Crystal	Symmetry	Case	Functional	Result	experiment
RuNiSi₂ (ruthenium nickel silicide)	P4/mmm	-	PET-OMat-S (machine-learned potential)	shear modulus (Hill average) 65.86 GPa; Young's modulus (Hill average) 178.7 GPa; elastic constant C11 298.6 GPa; elastic constant C12 141.9 GPa; elastic constant C13 173.9 GPa; elastic constant C33 302.3 GPa	-
AlB2-type ScB2	P6/mmm	-	PET-OMAD-S (machine-learned potential)	shear modulus (Hill average) 181.2 GPa; Young's modulus (Hill average) 405.7 GPa; elastic constant C11 472.1 GPa; elastic constant C12 53.68 GPa; elastic constant C13 60.22 GPa; elastic constant C33 328.7 GPa	Young's modulus = 480 GPa (experiment quoted from Levchenko et al.)
antiperovskite Sr₃NSb	-	(111) plane strained biaxially by +2.4%	PBEsol	shear modulus (Hill average) 38.10 GPa; Young's modulus (Hill average) 88.28 GPa; energy relative to the unstrained cell 10.46 meV/atom; mean in-plane stress, positive in tension 2.539 GPa; Poisson's ratio (Hill average) 0.159	-
niobium diphosphide	C2/m	-	PET-OMAD-S (machine-learned potential)	shear modulus (Hill average) 88.97 GPa; Young's modulus (Hill average) 221.8 GPa; Poisson's ratio (Hill average) 0.246; longitudinal speed of sound in a polycrystal 6.946 km/s; transverse speed of sound in a polycrystal 4.029 km/s; elastic Debye temperature 532.3 K	-